r²SCAN predicts that the (100) surface plane of erlichmanite (osmium disulfide) has an ionization potential of 5.07 eV.
r²SCAN predicts that the (321) surface plane of terbium rhodium antimonide Tb4Rh7Sb6 (Im-3m, cubic) has a surface energy of 1.31 J m-2.
r2SCAN+rVV10 gives the PON9 (120) surface (P2_1/c, monoclinic) a surface energy of 0.18 J m-2.
r²SCAN gives intermetallic Mn6Fe7 (R-3m, rhombohedral) a heat of formation of 0.04 eV atom⁻¹.
r²SCAN gives InSbS4 (I-4) a cell volume per atom of 28.9 Å³ per atom.
r2SCAN+DMFT at 600 K, paramagnetic gives the titanium zinc nitride Ti2ZnN (Cmcm, orthorhombic) a mass renormalisation factor within DMFT of 1.18, a DMFT Sommerfeld coefficient Cel/T per formula unit of 5.5 mJ/(mol K²), an instantaneous local moment from dynamical mean-field theory of 1.62 μB, a long-lived local magnetic moment (DMFT) of 0.13 μB and a PM-state E_gap (DMFT) of 0.0 eV.
r²SCAN predicts that RbNa2BO3 (Pmmn, orthorhombic) has an elastic shear modulus of 22 GPa and an E-modulus of 59 GPa.
r²SCAN predicts that the Ba2TeF2 (116) surface (I4/mmm, tetragonal) has a surface energy of 0.51 J m-2.
r2SCAN+rVV10 predicts that NaCl-type sodium hydride has a calculated E_gap of 4.37 eV.
r²SCAN gives the (112) surface of Th3Ni2B2C3 (I4/mmm) (no spin) a surface energy of 1.30 J m-2.
r²SCAN predicts that the strontium palladium arsenide SrPd2As2 (I4/mmm, tetragonal) has a cell volume per atom of 19.9 Å³ per atom.
r²SCAN gives FePt2 (I4/mmm) a maximum local magnetic moment of 3.34 μB, a magnetisation μ0M of 1.05 T, an unsigned degree of spin polarisation at EF of 41 % and an energy change from FM to the most stable non-FM ordering of 14 meV per magnetic atom.
r2SCAN+U gives SrFeTi(PO4)3 (R3c, rhombohedral) a maximum local magnetic moment of 4.05 μB, a magnetisation μ0M of 0.00 T and an energy change from FM to the most stable non-FM ordering of -19 meV per magnetic atom.
r²SCAN predicts that Nb2Se2S (P21/m) has a cell volume per atom of 19.6 Å³ per atom.
r²SCAN predicts that the strontium vanadium oxide Sr3VO6 (P-1, triclinic) has a heat of formation of -2.70 eV atom⁻¹.
r²SCAN predicts that Mg2Cr3TiS8 (R-3m) has a bulk elastic modulus of 87 GPa.
HSE gives MnBO3 (C2/c, monoclinic) a calculated E_gap of 2.70 eV.
r²SCAN gives the intermetallic Fe2Co3Ga (11-21) surface (P-3m1, trigonal) a surface energy of 2.59 J m-2.
r²SCAN predicts that the (210) surface plane of hafnium molybdenum nitride HfMoN2 (P4/mmm, tetragonal) (remark: perhaps lowered by a distortion) has a surface energy of 1.70 J m-2.
r2SCAN with independent particles and HSE06's gap, at 589 nm predicts that CeSiO4 (cerium(IV) silicate) (I4_1/amd, tetragonal) (gap: HSE06, wavelength: 589, thickness: 500) has a refractive index at 589 nm (for photon energies below the direct gap) of 2.19 and a refractive-index anisotropy Δn at 589 nm (when below the direct energy gap) of 0.046.
r2SCAN+U predicts that FePO4 (Cmcm) has a mass density of 3.85 g/cm^3 and a signed distance to the hull of all other phases (positive above) of -21 meV atom⁻¹. Measurements on it find a density of 3.86 g/cm³ (ε, orthorhombic, CrVO4 type, 298 K, average of several determinations, X-ray crystal structure).
r²SCAN gives the Nowotny–Juza LiMgAs (111) surface (remark: may be polar) a surface energy of 0.73 J m-2.
r²SCAN predicts that the barium platinum sulfide BaPt2S3 (P4_12_12, tetragonal) has a decomposition energy for release of solid S of 1.09 eV per S atom and a first-step mass loss due to S release of 10.3 %.
r²SCAN gives ScCo3GeC (P6/mmm, hexagonal) a cell volume per atom of 11.5 Å³ per atom.
r²SCAN gives MoN (molybdenum mononitride) (P6_3/mmc, hexagonal) a bulk elastic modulus of 372 GPa. Experimentally, MoN (hexagonal delta, P63mc) has a bulk modulus of 335 GPa (powder, synchrotron XRD in diamond-anvil cell).
r²SCAN predicts that V2ZnC MAX phase has an elastic shear modulus of 110 GPa and an E-modulus of 273 GPa.
r²SCAN gives the YSb3S6 (10-1) surface (P2_1/m, monoclinic) a surface energy of 0.12 J m-2.
r²SCAN gives the copper molybdenum oxide Cu3Mo2O9 (P-1, triclinic) a maximum local magnetic moment of 0.65 μB, a magnetisation μ0M of 0.00 T and an energy change from FM to the most stable non-FM ordering of -18 meV per magnetic atom. When Cu3Mo2O9 (monoclinic P2_1/m, P21/m) is measured, the ordered moment is 0.57 μB (for Cu, 1.6 K, neutron powder diffraction).
r2SCAN+DMFT at 600 K, paramagnetic gives Ti3SiN2 (P6_3/mmc, hexagonal) a mass renormalisation factor within DMFT of 1.15, an instantaneous local moment from dynamical mean-field theory of 1.537 μB, a long-lived local magnetic moment (DMFT) of 0.07 μB and a PM-state E_gap (DMFT) of 0.0 eV.
r²SCAN gives Mo2NiB2 (Immm) a cell volume per atom of 10.2 Å³ per atom. Experiment gives it a volume of 10.23 Å³/atom (diffraction).
r2SCAN+rVV10 predicts that KTi3Bi5 (P6/mmm) has a heat of formation of -0.34 eV atom⁻¹.
PBEsol+DMFT at 600 K with a fixed double counting predicts that the manganese iron boride MnFeB2 (Amm2, orthorhombic) has a magnetic-ion contribution to the states at the poorer edge of the DMFT gap (0 if there is no gap or a wide band sets it) of 0.00 %.